LaYO3 (lanthanum yttrium oxide) (space group #156), (11-20) surface, 7.6 Å slab | DFT-PBE | ionisation energy 4.17 eV
zinc-blende FeN (space group F-43m), (110) surface, 8.9 Å film | RPBE (remark: doubtful) | density of states within about 0.2 eV of the Fermi energy 0.624 states/eV per atom
α-HAlO2 | DFT-PBE | atomic volume 7.6 Å3/atom [experiment: volume = 7.38 Å³/atom (diffraction)]
(100) ZrGeTe surface (space group #129), 7.7 Å slab | DFT-PBEsol (remark: doubtful: it includes the strain energy of another functional's geometry) | specific surface energy 1.32 J/m²
ordered In0.25Al1.75NP (space group #8) | PET-MAD-S 1.6 (machine-learned potential) | Hill shear modulus 62.91 GPa | Hill-averaged Young's modulus 161.6 GPa | polycrystalline Poisson's ratio ν (Hill average) 0.284 | theoretical Vickers hardness (H_v, empirical model) 9.499 GPa
CuInSe2 (copper indium diselenide) (space group #156), neutral selenium vacancy (next to 1 Cu and 3 In), 36 atoms per supercell, pure elements as reference | DFT-PBE | energy of formation 1.60 eV
Sc3Hf2ZrFeTe2 (space group #38) | DFT-PBEsol (remark: doubtful: it includes the strain energy of another functional's geometry) | mixing enthalpy with respect to Amm2 Sc3Zr3FeTe2 and Amm2 Sc3Hf3FeTe2 -17.06 meV atom⁻¹
(001) Ruddlesden-Popper barium orthoplumbate surface (space group #139), 20.1 Å slab | DFT-PBEsol | electron affinity (EA) 2.85 eV
GeSb2Te4 (GST124) (space group #166), substitutional cadmium on the antimony site, 1-in-8 replacement | DFT-PBEsol | density of states within about 0.4 eV of the Fermi energy 0.425 states/eV per atom
TaNbN (space group #156) | PET-OMAD-S (machine-learned potential) (remark: without LO-TO splitting) | maximum zone-center phonon frequency (no LO-TO splitting) 570 cm⁻¹
PtNiSi2 (space group Pmn21), (100) surface, 5.3 Å film | DFT-PBE | electron work function 4.67 eV
BiSc3Se2Te3S, isolated sheet | DFT-PBE (remark: doubtful) | ionisation energy 5.81 eV
Li16Nb2N8O (space group R-3), neutral N interstitial, 27-atom cell, from the pure elements | MACE-MPA-0 (machine-learned potential) | energy of formation 1.60 eV
(11-20) ordered In0.8Al0.2P0.8As0.2 surface (space group #160), 8.3 Å slab | PET-OMAD-S (machine-learned potential) | specific surface energy 0.66 J/m²
Hf2ZrCN2 (space group #44) | PET-OMAD-S (machine-learned potential) | E_form -1.69 eV atom⁻¹
Hf2Zr3TiN6 (space group #156), neutral titanium vacancy, 48-atom supercell | DFT-PBEsol | density of states within about 0.4 eV of the Fermi energy 0.295 states/eV per atom
NbSiC2 (space group R3m), (11-20) surface, 9.6 Å film | DFT-PBE | mean distance to the closest neighbouring atom 1.919 Å | film thickness (nucleus to nucleus) 8.172 Å | shortest nearest-neighbor distance 1.820 Å
(100) TiW surface (space group #11), 5.5 Å slab | MACE-MPA-0 (machine-learned potential) | specific surface energy 2.48 J/m²
SnO2 (stannic oxide) (space group #137), (100) surface, 14.4 Å slab | RPBE | electron affinity (EA) 6.11 eV [experiment: SnO2 (phase not stated): electron affinity = 4.3 eV (conduction band minimum relative to vacuum)]
ordered Ta0.5Nb0.5N (space group #44) | DFT-r2SCAN (remark: doubtful: it includes the strain energy of another functional's geometry) | E_form -1.24 eV atom⁻¹
(110) PdZnAl surface (space group #216), 4.1 Å slab | DFT-PBEsol | mean distance to the closest neighbouring atom 2.477 Å | film thickness (nucleus to nucleus) 2.174 Å | shortest nearest-neighbor distance 2.443 Å
ordered ScTa0.5Nb0.5O4 (space group #1) | SevenNet-l3i5 (machine-learned potential) | atomic volume 11.4 Å3/atom
BiSbSeTe2 (space group #160), isolated sheet, thickness 1 layer | PBE+D3(BJ) (remark: doubtful) | ionisation energy 5.08 eV
SiO2 (silicon dioxide) (space group #82), neutral silicon vacancy, 36-atom supercell | DFT-PBEsol | average outward displacement of the defect's nearest neighbors -0.330 Å | largest displacement magnitude among host-lattice atoms 1.003 Å
Li2AgIn (space group #216) | DFT-r2SCAN | density of states within about 0.4 eV of the Fermi energy 0.324 states/eV per atom
CrGe2SeS2 (space group #71) | SCAN | magnetic moment per atom 0.67 μB/atom
ordered WS0.5Se1.5 (space group #26), isolated sheet, 2-layer | DFT (LDA) | theoretical electronic band gap 1.20 eV
(11-20) ordered LiTa0.5Nb0.5O3 surface (space group #148), 10.4 Å slab | HSE06@PBE (remark: doubtful: the cells may differ in a second way, such as a distortion that only some of them made, so their differences needn't come from the stated change) | theoretical electronic band gap 5.14 eV
2H-cadmium(II) iodide | HSEsol | theoretical electronic band gap 3.18 eV [experiment: band gap = 3.48 eV (an indirect gap, at 77 K, by optical absorption, on a single crystal)]
TiTaNbC3 (space group #107) | PET-MAD-S 1.6 (machine-learned potential) (remark: without LO-TO splitting) | maximum zone-center phonon frequency (no LO-TO splitting) 655 cm⁻¹
WMo3Si8 (space group C2/m), neutral Si vacancy (site 2 of 4), 36-atom cell | DFT-PBEsol | density of states within about 0.4 eV of the Fermi energy 0.320 states/eV per atom
(100) alpha-LiSiNO surface, 10.5 Å slab | DFT-r2SCAN | electron affinity (EA) 2.03 eV